First-principles data

With r²SCAN, we obtain for ZnBeGe2N4 (Pc, monoclinic) (temperature: 300) a lattice thermal conductivity along the c axis at 300 K (BTE, r2SCAN) of 45.27 W/m·K.
Calculations on RbCuHfSe3 (Cmcm, orthorhombic) (temperature: 300) with r²SCAN yield a lattice thermal conductivity along the c axis at 300 K (BTE, r2SCAN) of 1.84 W/m·K.
With r2SCAN+rVV10, we obtain for alpha-Mg3Sb2 (temperature: 300) a lattice thermal conductivity along the c axis at 300 K (BTE, r2SCAN) of 1.60 W/m·K. Experiment gives it a thermal conductivity of 1.4 W/(m K) (300 K, lattice part, undoped p-type, approximate).
Calculations on MgZn2Se3 (Cmc21, orthorhombic) (temperature: 300) with r2SCAN+rVV10 yield a lattice thermal conductivity along the c axis at 300 K (BTE, r2SCAN) of 12.98 W/m·K. Experiment gives MgZn2Se3 (alloy, P63mc) a thermal conductivity of 2.287 W/(m K) (295 K, photopyroelectric calorimetry).
With r²SCAN, we obtain for Ag2MgSiSe4 (Pc, monoclinic) (temperature: 300) a lattice thermal conductivity along the c axis at 300 K (BTE, r2SCAN) of 0.46 W/m·K.
Calculations on CuGaSeS (Cc, monoclinic) (temperature: 300) with r²SCAN yield a lattice thermal conductivity along the c axis at 300 K (BTE, r2SCAN) of 8.00 W/m·K.
Calculations on ZnBeO2 (Pna21, orthorhombic) (temperature: 300) with r²SCAN yield a lattice thermal conductivity along the c axis at 300 K (BTE, r2SCAN) of 24.23 W/m·K.
With r²SCAN, we obtain for ZrCuSiAs-type LaZnAsO (temperature: 300) a lattice thermal conductivity along the c axis at 300 K (BTE, r2SCAN) of 3.18 W/m·K and a lattice thermal conductivity enhancement on isotopic purification at 300 K (r2SCAN) of 0.74 %.